Computed values

compound & space group & case & lab value & method & result \\
\hline
MgSiO3 & Pbcn & - & MgSiO3 (enstatite, Pbca): band gap 8.8 eV (300 K, normal-incidence specular reflectance) & r²SCAN & theoretical band-gap energy 5.54 eV \\
TiSnO₄ & #113 & - & - & r²SCAN & formation energy -2.55 eV/atom \\
Fe₉O₁₀ & #2 & - & - & HSE & net magnetization 0.00 μ_B/atom \\
Hf₂Ni₃Al₅(111) surface & #36 & spin-restricted & - & r²SCAN & surface energy per unit area 2.10 J/m^2 \\
Sr₂Co₄GaSi₃ & #99 & - & - & r²SCAN & formation energy -0.38 eV/atom \\
Li₂CaI₄ & #12 & - & - & the RPA on formation and cohesion (on r2SCAN's orbitals) & cohesive energy in the random-phase approximation 2.90 eV/atom; RPA formation energy -1.59 eV/atom \\
CaAl₂O(BO₃)₂ & #167 & - & - & HSE & theoretical band-gap energy 6.59 eV \\
beta-Li₂SO₄ & - & - & volume 11.70 Å³/atom (diffraction) & r²SCAN & volume per atom 11.7 Å³/atom \\
CaSn4Te5 & R-3m & - & - & r2SCAN+rVV10 & bulk modulus B_0 46 GPa \\
BiSb3S6 & P21/m & - & - & r2SCAN+rVV10 & formation energy -0.35 eV/atom \\
BaSrNI & R-3m & - & - & r2SCAN+rVV10 & volume per atom 28.8 Å³/atom \\
RhGeO₂ & #166 & - & - & r²SCAN & formation energy -0.74 eV/atom \\
MnCo₃Ga₄ & #123 & j: 0.4, double counting: fixed, bands: pbesol, kelvin: 600 & - & PBEsol+DMFT at 600 K with J = 0.4 eV and a fixed double counting, paramagnetic & energy gap from paramagnetic DMFT 0.0 eV; DMFT mass enhancement 2.17; coefficient of the T-linear electronic heat capacity per formula unit in DMFT 47.1 mJ/(mol K²); largest long-time local moment (z component, paramagnetic DMFT) 1.38 μ_B; maximum root-mean-square z component of the instantaneous local moment in DMFT 2.19 μ_B \\
CaGeF6 & R-3 & - & - & r²SCAN & ρ 3.28 g/cm3; ΔE vs. competing phases -38 meV atom⁻¹; energy of cohesion 4.71 eV/atom \\
Ti₄ZnSi₇ & #119 & - & - & r²SCAN & net magnetization 0.00 μ_B/atom \\
Co₃GaGe₂ & #191 & - & - & r²SCAN & shear elastic modulus 90 GPa; Young modulus 224 GPa \\